DFT results

When ZrTi3Si8 (space group Amm2) (+0.75% uniaxial strain along [100]) is calculated with DFT-r2SCAN (remark: doubtful: the average over energy may be far from the value at the Fermi level itself, and can even change the other way), the D(E) averaged from about 0.4 eV below to about 0.4 eV above E_F is 0.262 states/eV per atom.
When ordered Sn0.25Ge0.75 (space group No. 115) (-1% biaxial strain in the (100) plane) is calculated with DFT-PBE, the lowest zone-center optical phonon frequency (negative if imaginary) is 57.82 cm⁻¹.
We ran Stillinger-Weber (force field) on Cd2HgS2Se (space group No. 156) and found that its lowest zone-center optical phonon frequency (negative if imaginary) is 54.75 cm⁻¹.
When calcium copper silicide (CaCu2Si2) (space group No. 139) is calculated with SevenNet-l3i5 (machine-learned potential), the lowest zone-center optical phonon frequency (negative if imaginary) is 92.80 cm⁻¹.
We ran SevenNet-0 (machine-learned potential) on SbB3N4 (space group No. 25) (remark: doubtful: it includes the strain energy of another functional's geometry) and found that its heat of formation is -0.2 eV per atom.
We ran PET-OMat-S (machine-learned potential) on iron niobium oxide (FeNbO4) (space group No. 65) and found that its average volume per atom is 12 Å^3/atom. Experiment gives FeNbO4 (P2/c) a volume of 10.82 Å³/atom (diffraction).
When tungsten oxide (WO3) (space group No. 129) (-2% biaxial strain in the (001) plane) is calculated with DFT (LDA), the energy difference ΔE with respect to the unstrained lattice is 17.29 meV/atom and the mean in-plane stress σ_∥ (positive = tensile) is -9.471 GPa.
We ran PET-MAD-S 1.6 (machine-learned potential) on niobium tungsten germanide (Nb2WGe6) (space group No. 21) and found that its heat of formation is -0.2 eV per atom.
We ran revPBE on iron nitride (Fe4N) (space group No. 221) (+1% uniaxial strain along [001], other dimensions held) and found that its net spin moment is 1.8 μB/atom. As measured, unstrained Fe4N (Pm-3m) has a saturation moment per atom of 1.77 μB.
We ran PET-OMat-S (machine-learned potential) on MnAl (space group Pm-3m) and found that its average volume per atom is 13 Å^3/atom.
When MgZnSi2O6 (space group No. 15) is calculated with DFT-PBEsol, the average volume per atom is 14 Å^3/atom.
When hafnium zirconium tungsten nitride (HfZr3W2N6) (space group No. 164) is calculated with DFT-PBEsol, the heat of formation is -1.1 eV per atom.
We ran rev-vdW-DF2 on Ni3Cu3Sn2 (space group Pm) and found that its D(E) averaged from about 0.2 eV below to about 0.2 eV above E_F is 0.494 states/eV per atom.
When a sheet of Sn3S4Se2 (+1.5% uniaxial strain in its plane, at right angles to a shortest lattice vector) is calculated with PET-OMat-S (machine-learned potential), the energy difference ΔE with respect to the unstrained lattice is 1.616 meV/atom and the 2D uniaxial stress σ (positive in tension) is 0.843 N/m.
When ordered WS1.5Se0.5 (space group No. 26) is calculated with MACE-MPA-0+D3(BJ) (machine-learned potential), the average volume per atom is 18 Å^3/atom.
We ran rev-vdW-DF2 on WSeS (space group P-3m1) and found that its average volume per atom is 19 Å^3/atom.
We ran DFT-r2SCAN on tantalum niobium vanadium nitride (TaNbVN3) (space group No. 187) (P-6m2 order with 0% unlike pairs) and found that its heat of formation is -1.3 eV per atom.
When zinc gallium sulfide (ZnGa2S4) (space group No. 111) is calculated with PBEsol+D3(BJ), the average volume per atom is 20 Å^3/atom.
When NaTaOH3 (space group No. 2) is calculated with PET-OMat-S (machine-learned potential), the bulk elastic modulus is 41 GPa.
When lithium platinum fluoride (Li2PtF6) (space group No. 136) is calculated with DFT-PBEsol (remark: doubtful), the directionally averaged hole effective mass (harmonic mean) is 4.917 m0.
We ran SCAN on β-SnSe (remark: doubtful: it includes the strain energy of another functional's geometry) and found that its heat of formation is -0.4 eV per atom. Experimentally, SnSe (Cmcm) has a formation enthalpy of -94.5 kJ/mol, or -0.49 eV/atom (β, 298 K).
When scandium gallium aluminum nitride (Sc2GaAl2N5) (space group No. 12) is calculated with DFT-PBE, the Ga-site bond length averaged over the 6 nearest neighbours is 2.171 Å.
When BiMnS3 (space group C2/m) is calculated with DFT-HSE06, the computed smallest direct gap is 1.048 eV and the largest single-site spin moment (m_max) is 3.423 Bohr magnetons.
We ran PW91 on the Fe-Sn compound Fe3Sn (space group No. 194) (spins ferromagnetic) and found that its net spin moment is 1.6 μB/atom. Experiment gives Fe3Sn (P63/mmc) a saturation moment per atom of 1.7 μB (single crystal, 2 K, SQUID magnetometry).